As2Cu2O2SSe in P4mm / rev-vdW-DF2 / computed VBM–CBM gap: 0.0 eV
ZrPt7 in Fm-3m / WC / near-Fermi-level density of states (DOS, window half-width ≈ 0.2 eV): 1.029 states/eV per atom
BeCl6GeKNa in R3, (0001) in-plane biaxial strain of -1% / PET-OMat-S+D3(BJ) (machine-learned potential) (remark: doubtful: it relaxed to a cell whose proportions differ from the given one's by over 8%) / volume: 27 Å^3/atom
F6HPd in C2/m, (001) in-plane biaxial strain of -1.5% / SG4 / computed VBM–CBM gap: 0.0 eV
CrO6Sn2 in P42/mnm, under uniaxial strain of -2.4% in the [110] direction / r²SCAN / volume: 11 Å^3/atom
C-type Lu2O7Si2, at a pressure of 3 GPa / r²SCAN / volume: 12 Å^3/atom; vs expt.: Lu2O7Si2 (C2/m) at ambient pressure: volume = 12.51 Å³/atom (293 K, diffraction)
Fe4Hf3Sn in R-3m / r2SCAN+rVV10 / directionally averaged hole effective mass (harmonic mean): 0.369 m0
CdHgS2 in Pna21 / PBEsol (remark: doubtful: the gap is so narrow that the bands may be inverted) / average electron effective mass: 0.04 m0